Calculated properties

compound & space group & case & method & remark & result & experiment \\
\hline
triclinic LuTeF & P-1 & keeping the InTeF lattice & DD-RSH-CAM & - & computed direct gap E_g,dir 3.503 eV & - \\
tetragonal Ca4Sb2S & I-42d & +1% biaxial strain in (001), no Poisson relaxation & HSE & - & computed direct gap E_g,dir 1.784 eV; E_strained − E_unstrained 1.734 meV atom⁻¹; mean in-plane normal stress in the tension-positive convention 0.984 GPa & - \\
monoclinic CdClI & P21/m & - & r2SCAN-L & - & computed direct gap E_g,dir 2.755 eV & - \\
Zr3Pt4As4 & I-42m & - & HSE & - & computed direct gap E_g,dir 1.012 eV; hole eff. mass (directional harmonic avg.) 0.318 mₑ & - \\
β-As2Te3 & R-3m & +1.5% biaxial strain in the (0001) plane & HSE12 & - & computed direct gap E_g,dir 0.415 eV & unstrained As2Te3 (C2/m): band gap 1.0 eV (298 K) \\
orthorhombic Sr2GeO4 & Fddd & +0.8% axial strain in the [100] direction & HSE & - & computed direct gap E_g,dir 5.310 eV & - \\
AuCuBi2O2S2 & P-4m2 & on the lattice of AgCuBi2O2S2 & WC & doubtful: the gap is so narrow that the bands may be crossed or inverted & computed direct gap E_g,dir 0.370 eV & - \\
trigonal Ga3AlPAs3 & P3m1 & under biaxial strain of +2% in the (10-10) plane & B3PW91 & - & computed direct gap E_g,dir 1.808 eV & - \\
tetragonal HgAl2O4 & P-42m & - & GGA-PBEsol & - & computed direct gap E_g,dir 1.538 eV & - \\
rhombohedral Ge4Si3 & R3m & - & HSEsol & - & computed direct gap E_g,dir 1.283 eV & - \\
CsKTeSe & P3m1 & +2.4% uniaxial strain along [11-20] & GGA-PBEsol & - & computed direct gap E_g,dir 0.947 eV & - \\
orthorhombic In5GaSb6 & C222 & - & HSE & - & computed direct gap E_g,dir 0.304 eV & - \\
Be2HgZn2Se5 & R3m & +1.5% uniaxial strain along [11-20] & GGA-PBEsol & - & computed direct gap E_g,dir 0.600 eV & - \\
scheelite-type YVO4 & - & under biaxial strain of -2.4% in the (100) plane & RS-DDH & - & computed direct gap E_g,dir 4.708 eV & unstrained YVO4 (I41/amd): band gap 3.8 eV \\
trigonal CaSn2S3 & P-3m1 & under 3 GPa pressure & r2SCANh+SOC & - & computed direct gap E_g,dir 0.851 eV; median optical transition energy E_med 3.976 eV & - \\
orthorhombic HfO2 & Pmn21 & strained +3.38% in shear between [100] and [010] & M06-2X & - & computed direct gap E_g,dir 8.839 eV & unstrained HfO2 (monoclinic, P21/c): smallest direct gap 5.61 eV (powder, 300 K, diffuse reflectance) \\
monoclinic C16Co3CrNO14 & P21/m & under 2 GPa pressure & HSE & - & computed direct gap E_g,dir 2.908 eV & - \\
ZrTiNi2Si2 & R3m & - & r²SCAN & - & computed direct gap E_g,dir 1.135 eV & - \\
rhombohedral Zr3TiS8 & R-3m & under 1 GPa pressure & HSE06+D3(BJ) & - & computed direct gap E_g,dir 1.123 eV & - \\
monoclinic Rb2PbSn2Se4 & C2/m & - & HSE & - & computed direct gap E_g,dir 1.276 eV & - \\
scheelite-type CaMoO4 & I41/a & under biaxial strain of -2% in the (001) plane & SCAN & - & computed direct gap E_g,dir 3.728 eV & unstrained CaMoO4 (I41/a): band gap 4.76 eV (single crystal, optical absorption edge) \\
monoclinic Pb3P2O8 & C2/m & - & HSEsol & - & computed direct gap E_g,dir 4.717 eV & - \\
SnGeSi6 & I-4 & +1.2% biaxial strain in the (100) plane & HSE & - & computed direct gap E_g,dir 1.103 eV; hole eff. mass (directional harmonic avg.) 0.189 mₑ; E_strained − E_unstrained 3.064 meV atom⁻¹; mean in-plane normal stress in the tension-positive convention 1.856 GPa & - \\
B2PAs & P3m1 & -1.2% biaxial strain in the (0001) plane & HSE06@PBE & - & computed direct gap E_g,dir 3.330 eV & - \\
orthorhombic AgAlS2 & Amm2 & - & MS-PBEl & - & computed direct gap E_g,dir 0.622 eV & AgAlS2 (I-42d): band gap 3.13 eV (single crystal, room-temperature gap) \\
monoclinic BaCa5O6 & C2/m & - & MS2 & - & computed direct gap E_g,dir 3.577 eV & - \\
monoclinic Hf4Se5S3 & Pm & ordered Pm structure with 46% unlike-atom pairs & HSE06+D3 & - & computed direct gap E_g,dir 1.258 eV; energy difference ΔE with respect to the Pm arrangement having 54% dissimilar-atom pairs -1.232 meV atom⁻¹ & - \\
rhombohedral SrPdBr6 & R-3 & -1% axial strain in the [1-100] direction & HSE & - & computed direct gap E_g,dir 1.927 eV & - \\
triclinic C20H16Br2 & P-1 & under 1.5 GPa pressure & DD-r2SCANH & - & computed direct gap E_g,dir 5.432 eV & - \\
trigonal Pb5ZnSeTe5 & P3m1 & - & HSE & - & computed direct gap E_g,dir 1.193 eV; hole eff. mass (directional harmonic avg.) 1.072 mₑ & - \\
C24H14N2O2Te2 & P21/c & - & HSEsol & - & computed direct gap E_g,dir 1.574 eV & - \\
NaLaTi2O6 & P4/mmm & at 5 GPa & B3LYP & - & computed direct gap E_g,dir 3.974 eV & - \\